Simulation summary

| Crystal | Space group | System | Theory | Remark | Result | experimental value |
|---|---|---|---|---|---|---|
| Pt-Al compound Pt<sub>2</sub>Al<sub>3</sub> | P6<sub>3</sub>/mmc, No. 194 | - | r2SCAN-L | - | volume 17.1 A^3/atom | - |
| MnCo<sub>2</sub>B<sub>4</sub> (manganese cobalt boride) | Immm, No. 71 | spiral magnetic structure, 90° turn angle | LDA | - | max. atomic spin moment m<sub>s</sub> 1.246 μB; energy difference ΔE with respect to the FM-initialised solution 5.580 meV per Mn atom | - |
| La<sub>3</sub>Cu<sub>3</sub>Sb<sub>4</sub> (lanthanum copper antimonide) | I-43d, No. 220 | - | r²SCAN | - | median of the optical transition energies 2.455 eV | - |
| Mg<sub>3</sub>ZnO<sub>4</sub> (magnesium zinc oxide) | Cmmm, No. 65 | - | r2SCAN+rVV10 | doubtful | harmonic mean of the directional hole effective masses 1.650 m0 | - |
| Li2CdIn | F-43m | - | PET-OMAD-S (machine-learned potential) | - | bulk modulus B 41 GPa | - |
| AlAs<sub>2</sub>NSb<sub>2</sub> | P-3m1, No. 164 | - | PBEsol | - | C<sub>33</sub> 147.2 GPa; C<sub>44</sub> 38.96 GPa; Poisson's ratio (Voigt–Reuss–Hill average) 0.342; polycrystalline longitudinal sound velocity 4.768 km s⁻¹; S-wave velocity of the polycrystalline material 2.337 km s⁻¹; Debye temperature from elastic constants 294.4 K | - |
| CsCo<sub>2</sub>Se<sub>2</sub> (cesium cobalt selenide) | I4/mmm, No. 139 | - | PBEsol | - | density of states N(E) averaged over approximately E<sub>F</sub> ± 0.2 eV 0.829 states/eV per atom; spin polarisation in the vicinity of the Fermi level 38.94 %; max. atomic spin moment m<sub>s</sub> 0.766 μB; magneto-crystalline anisotropy energy per atom (positive values indicate an easy axis) -0.180 meV per atom; MCA energy density (+ easy axis, − easy plane) -1.374 MJ/m³; μ<sub>orb</sub> of the most magnetic element 0.018 μB | ordered moment = 0.772 μB (single crystal, for Co, 10 K, single-crystal neutron diffraction) |
| C<sub>2</sub>H<sub>8</sub>NO<sub>2</sub>P | P2<sub>1</sub>/c, No. 14 | - | r2SCAN+D3(BJ)-ATM | - | volume 8.3 A^3/atom | - |
| TaNbCo2Si4 | P-4m2 | on the lattice of TaNbCo2Al4 | HSE06 | - | density of states N(E) averaged over approximately E<sub>F</sub> ± 0.2 eV 0.509 states/eV per atom | - |
| Al<sub>2</sub>PSb | I-42d, No. 122 | under uniaxial strain of -2.4% in the [100] direction, other dimensions fixed | MS1 | - | effective mass of electrons 0.34 m0 | - |
| Cu-Al compound CuAl<sub>8</sub> | I4/mmm, No. 139 | - | HSE06 | - | lowest optical-branch frequency at the BZ center (negative for an imaginary mode) 80.31 cm^-1 | - |
| Cu<sub>4</sub>AlInS<sub>6</sub> (copper aluminum indium sulfide) | Cm, No. 8 | under uniaxial strain of +2% in the [001] direction, other dimensions fixed | r²SCAN | - | density of states N(E) averaged over approximately E<sub>F</sub> ± 0.4 eV 0.540 states/eV per atom; strain energy 3.018 meV per atom; axial stress under uniaxial loading (tensile positive) 2.464 GPa | - |
| ErPdO<sub>2</sub> (erbium palladium oxide) | R-3m, No. 166 | - | PBEsol | - | magnetic moment 0.80 μ_B/atom | - |
| Nb<sub>5</sub>Ga<sub>2</sub>C<sub>3</sub> (niobium gallium carbide) | R-3m, No. 166 | - | PET-OMat-S (machine-learned potential) | - | heat of formation -0.55 eV per atom | - |
| Gd<sub>2</sub>MoO<sub>6</sub> (gadolinium molybdenum oxide) | I-42m, No. 121 | - | MVS | - | magnetic moment 1.56 μ_B/atom | - |
| LaYScAlO6 | R3 | +0.8% biaxial strain in the (0001) plane | MACE-MPA-0+D3(BJ) (machine-learned potential) | - | volume 11.9 A^3/atom | - |
| Se<sub>3</sub>Sn<sub>2</sub>TeZn<sub>2</sub> | P4mm, No. 99 | - | HSE06 | - | theoretical energy gap 0.00 eV | - |
| WSn3S5Se3 | Cm | - | SevenNet-0 (machine-learned potential) | without LO-TO splitting | top zone-centre optical mode 291 cm^-1 | - |
| F<sub>4</sub>O<sub>2</sub>Os | P6<sub>1</sub>, No. 169 | biaxially strained by +0.5% in the (0001) plane | LDA | - | theoretical lowest direct bandgap 1.902 eV | - |
| Zr2Ti2Si3GeTe4 | Pm | - | HSEsol | doubtful: it includes the strain energy of another functional's geometry | total-energy difference E − E(ordered Fmm2) 5.594 meV per atom | - |
| SrCd<sub>2</sub>Br<sub>6</sub> (strontium cadmium bromide) | C2/m, No. 12 | - | HSE06 | - | theoretical energy gap 3.67 eV | - |
| B19 IrW | Pmma, No. 51 | sheared by +3.38% between the [001] and [100] axes | PBEsol | - | density of states N(E) averaged over approximately E<sub>F</sub> ± 0.2 eV 0.611 states/eV per atom; mean carrier speed at the Fermi energy 5.478 10⁵ m/s; strain energy 9.748 meV per atom; σ<sub>shear</sub> 6.258 GPa | - |
| NaScS2 | R-3m | +1.5% uniaxial strain along [11-20] | optPBE-vdW | - | volume 20.5 A^3/atom | - |
| Sr<sub>4</sub>CaS<sub>5</sub> (strontium calcium sulfide) | I4/mmm, No. 139 | - | HSE06 | - | theoretical lowest direct bandgap 3.511 eV | - |
| AuNaSe<sub>2</sub>Te | C2/c, No. 15 | - | PBEsol+D3 | doubtful: it relaxed to a cell whose proportions differ from the given one's by over 8% | theoretical lowest direct bandgap 0.537 eV | - |
| Ti3Co3Si2Ge | P-6 | - | PBEsol | - | volume 12.8 A^3/atom | - |
| In2Ga4AlP7 | R3m | - | PET-OMAD-S (machine-learned potential) | - | heat of formation -0.34 eV per atom | - |
| HfTe<sub>2</sub> (hafnium telluride) | P6<sub>3</sub>mc, No. 186 | - | mBEEF | - | density of states N(E) averaged over approximately E<sub>F</sub> ± 0.2 eV 0.213 states/eV per atom | - |
| Ga4Al3In3P4Sb6 | Cm | at 1.5 GPa | PET-OMat-S (machine-learned potential) | - | volume 27.1 A^3/atom | - |
| Be<sub>2</sub>N<sub>3</sub>P | Cmc2<sub>1</sub>, No. 36 | - | HSE06 | - | cell parameter a 8.403 Å; unit-cell parameter b 4.857 Å; lattice constant c 4.545 Å; mass per unit volume 3.259 g/cm³; average nearest-neighbor distance ⟨d<sub>NN</sub>⟩ 1.653 Å | a = 8.461, b = 4.878, c = 4.569 Å (powder X-ray diffraction, on the paper's own axes) |
| V-W compound V<sub>8</sub>W | I4/mmm, No. 139 | - | PBEsol | - | cell parameter a 8.948 Å; lattice constant c 2.979 Å; mass per unit volume 8.235 g/cm³; average nearest-neighbor distance ⟨d<sub>NN</sub>⟩ 2.544 Å | - |
| Cu4Sb4Se3STe4 | Pm | -2% biaxial strain in the (001) plane | r2SCAN+D3(BJ) | - | harmonic mean of the directional hole effective masses 0.393 m0; strain energy 7.232 meV per atom; average in-plane stress (σ<sub>xx</sub> + σ<sub>yy</sub>)/2 (tensile > 0) -2.281 GPa | - |